{"formula": "MgCr2O4", "sg": "Fd-3m", "case": "on the lattice of MgTi2O4", "xc": "CHGNet 0.3.0 (machine-learned potential)", "bulk modulus [GPa]": 130, "measured": "unstrained MgCr2O4 (spinel, Fd-3m): bulk modulus 189 GPa"}
{"formula": "hexagonal-diamond Ge", "sg": "P6₃/mmc", "case": "+0.5% uniaxial strain along [11-20]", "xc": "GFN1-xTB (tight binding)", "volume [Å³ per atom]": 24.4, "measured": "unstrained Ge (Fd-3m): volume 22.63 Å³/atom (298 K, diffraction)"}
{"formula": "TiHfSe₂Te₂", "sg": "P3m1", "case": "-1% biaxial strain in the (0001) plane", "xc": "r2SCAN+D3(BJ)", "strain normal to the (0001) plane [%]": 0.527}
{"formula": "SrTaNO2", "sg": "Pmc21", "xc": "r2SCAN+SOC", "shear modulus (Hill average) [GPa]": 96.59, "Young's modulus (Hill average) [GPa]": 242.8, "energy relative to the C2/m structure [meV/atom]": -17.57, "Poisson's ratio (Hill average)": 0.257, "longitudinal speed of sound in a polycrystal [km/s]": 6.112}
{"formula": "Zr₃CN₂", "sg": "P3̄m1", "case": "-1% biaxial strain in the (0001) plane", "xc": "SevenNet-0 (machine-learned potential)", "volume [Å³ per atom]": 12.5}
{"formula": "Cu3Zn", "sg": "Pmmm", "xc": "MACE-MPA-0 (machine-learned potential)", "volume [Å³ per atom]": 12.5}
{"formula": "BaPSe₃", "sg": "P2₁/c", "xc": "HSE06@PBE", "calculated band gap [eV]": 3.08}
{"formula": "PtAs₂O₆", "sg": "P3̄1m", "xc": "LDA", "density of states within about 0.2 eV of the Fermi level [states/eV per atom]": 0.366}
{"formula": "tungsten molybdenum sulfide WMoS₄", "sg": "P3̄m1", "case": "+1% biaxial strain in the (0001) plane", "xc": "GFN1-xTB (tight binding)", "remark": "doubtful: it relaxed to a cell whose proportions differ from the given one's by over 8%", "volume [Å³ per atom]": 17.6}
{"formula": "GeSi₅", "sg": "Imm2", "case": "+3.6% shear strain between [100] and [001]", "xc": "HSE06@PBE", "calculated band gap [eV]": 0.89}
{"formula": "Fe2AlB2", "sg": "Cmmm", "case": "+0.8% biaxial strain in the (001) plane", "xc": "MACE-MPA-0 (machine-learned potential)", "energy relative to the unstrained cell [meV/atom]": 1.419, "mean in-plane stress, positive in tension [GPa]": 3.211}
{"formula": "Mo2Zr2Se3Te5", "case": "sheet", "xc": "r²SCAN", "density of states within about 0.2 eV of the Fermi level [states/eV per atom]": 0.594}
{"formula": "B2 AlFe", "case": "+0.8% biaxial strain in the (001) plane", "xc": "EAM (force field)", "remark": "without LO-TO splitting", "top optical phonon [cm⁻¹]": 264}
{"formula": "CuTe", "sg": "Fm-3m", "xc": "r2SCAN+D3(BJ)", "remark": "doubtful", "energy relative to the Pmmn structure [meV/atom]": 69.87}
{"formula": "B₆N₅P", "sg": "R3", "case": "-1.2% biaxial strain in the (0001) plane", "xc": "revPBE", "hole mass (harmonic mean over directions) [m_e]": 0.775}
{"formula": "palladium aluminum iodide Pd₅AlI₂", "case": "2D sheet, +1.5% uniaxial strain in its plane, at right angles to a shortest lattice vector, other dimensions held", "xc": "GGA-PBEsol", "work function [eV]": 4.30}
{"formula": "intermetallic Li₂La", "sg": "Fd3̄m", "xc": "WC", "volume [Å³ per atom]": 25.2}
{"formula": "AlNO₄", "sg": "I4̄", "xc": "GGA-PBEsol", "volume [Å³ per atom]": 10.9}
{"formula": "indium gallium phosphide In₂GaP₃", "sg": "Cm", "case": "Cm order", "xc": "GW (G0W0 from PBE)", "calculated band gap [eV]": 1.53}
{"formula": "CaMg2Sb2", "sg": "P-3m1", "case": "-0.75% biaxial strain in the (0001) plane", "xc": "GGA-PBEsol", "static permittivity": 16.6}
{"formula": "Zr₄S₅Se₃", "case": "2D sheet", "xc": "RPBE", "ionization potential [eV]": 5.76}
{"formula": "Ga5In3N8", "sg": "P3m1", "xc": "PET-OMat-S (machine-learned potential)", "shear modulus (Hill average) [GPa]": 79.77, "Young's modulus (Hill average) [GPa]": 201.6, "elastic constant C11 [GPa]": 252.0, "elastic constant C12 [GPa]": 88.50, "elastic constant C13 [GPa]": 75.74, "elastic constant C33 [GPa]": 299.0}
{"formula": "zirconium tantalum silicide ZrTa₃Si₂", "sg": "Pmc2₁", "xc": "GGA-PBE", "volume [Å³ per atom]": 16.9}
{"formula": "NaI", "sg": "Fm-3m", "xc": "PBE+D3(BJ)", "volume [Å³ per atom]": 32.3, "measured": "volume 33.90 Å³/atom (diffraction)"}